Simulation summary

* Rb2CuAuC4 (space group P4/mmm, No. 123), m/n superlattice, m = 1, n = 1: PET-MAD-S 1.6 (machine-learned potential) volume 25.5 Å³ per atom
* NbWC2 (space group Pmc21, No. 26), m/n superlattice, m = 2, n = 2: DFT-r2SCAN volume 11.0 Å³ per atom
* ZnSnTe2 (space group R-3m, No. 166), m/n superlattice, m = 2, n = 2: PET-OMat-S (machine-learned potential) volume 28.1 Å³ per atom
* SrPtSi2Ge (space group I4mm): DFT-r2SCAN volume 19.2 Å³ per atom
* AuAg (space group R-3m, No. 166): DFT-r2SCAN volume 17.4 Å³ per atom
* Pb3SnO (space group Pm-3m, No. 221): DFT-r2SCAN volume 25.7 Å³ per atom
* Zr4FeCo (space group I422, No. 97): DFT-r2SCAN volume 18.5 Å³ per atom
* Ta2Pd (space group P4/nmm, No. 129): DFT-PBEsol volume 16.6 Å³ per atom
* HfZrRh2Pd2Ag2 (space group Pmmm, No. 47), m/n superlattice, m = 1, n = 1: DFT-PBEsol volume 15.8 Å³ per atom
* rhombohedral KNbO3 (space group R3m): PET-OMAD-S+D3(BJ) (machine-learned potential) volume 12.6 Å³ per atom [experimental value: KNbO3 (P4mm): volume = 12.98 Å³/atom (diffraction)]
* cubic Laves phase lanthanum dialuminide: DFT-PBEsol volume 21.8 Å³ per atom
* Ti2Al3Pt3 (space group R-3m, No. 166), m/n superlattice, m = 2, n = 2: DFT-HSE06 volume 15.1 Å³ per atom